{"compound": "In3AlO6", "space_group": "Imm2", "method": "HSEsol", "remark": "doubtful", "hole mass (harmonic mean over directions) [m_e]": 2.794}
{"compound": "In4Mg7Ca3", "space_group": "P-1", "system": "neutral calcium-on-magnesium antisite (next to 2 Ca, 3 In and 5 Mg), 28-atom cell, from the pure elements", "method": "DFT-PBEsol", "formation energy [eV]": 0.22}
{"compound": "β-TaNO", "space_group": "P21/c", "system": "Zn substituting for Ta, 1 in 8", "method": "DFT-r2SCAN", "remark": "doubtful", "theoretical widest gap near the Fermi level [eV]": 0.745, "observed": "undoped TaNO (P21/c): band gap 2.29 eV"}
{"compound": "(1 1 0)-oriented W8V surface", "space_group": "I4/mmm", "system": "19.9 Å film", "method": "DFT-HSE06", "remark": "doubtful", "density of states within about 0.2 eV of the Fermi level [states/eV per atom]": 0.440}
{"compound": "CoCr3", "space_group": "Pm-3n", "system": "neutral chromium vacancy, 32-atom cell", "method": "DFT-r2SCAN", "remark": "doubtful", "density of states within about 0.4 eV of the Fermi level [states/eV per atom]": 0.985, "spin polarisation near the Fermi level [%]": 0.46, "net spin moment of the cell [μB]": 7.291, "largest spin moment on one atom [μB]": 2.525}
{"compound": "(11-20)-oriented CuMgP surface", "space_group": "P6_3mc", "system": "7.9 Å film", "method": "DFT-PBEsol", "ionization potential [eV]": 4.25}
{"compound": "GeS", "space_group": "Amm2", "method": "r2SCAN+rVV10", "volume [Å³ per atom]": 21.2, "observed": "GeS (Pnma): volume 20.48 Å³/atom (diffraction)"}
{"compound": "Ga6In2N7As", "space_group": "P3m1", "system": "neutral indium vacancy (site 1 of 2), 48-atom cell", "method": "DFT-r2SCAN", "remark": "doubtful: the moment doesn't fit the electron count, so bands are partly filled on this k-mesh", "theoretical gap between filled and empty levels [eV]": 0.000}
{"compound": "Mg3Se2Te", "space_group": "Cc", "system": "Sb substituting for Te, 1 in 8", "method": "DFT-HSE06", "theoretical widest gap near the Fermi level [eV]": 1.455, "theoretical gap between filled and empty levels [eV]": 1.165, "net spin moment of the cell [μB]": 1, "largest spin moment on one atom [μB]": 0.358}
{"compound": "(1 0 0)-oriented RuSrSi2 surface", "space_group": "P2_1/m", "system": "9.0 Å film", "method": "DFT-HSE06", "remark": "doubtful: it includes the strain energy of another functional's geometry", "surface energy [J/m²]": 1.04}
{"compound": "V4C3", "space_group": "Cmmm", "system": "neutral hydrogen interstitial, 28-atom cell", "method": "DFT (LDA)", "density of states within about 0.4 eV of the Fermi level [states/eV per atom]": 0.575}
{"compound": "hexagonal yttrium disilicide", "system": "sodium atom occupying a silicon lattice site, 6.25% Na", "method": "DFT-r2SCAN", "lattice constant a [Å]": 4.140, "lattice constant c [Å]": 3.954, "mean distance from the doped site to its 3 nearest neighbours [Å]": 2.522, "change in volume per atom [%]": 2.207}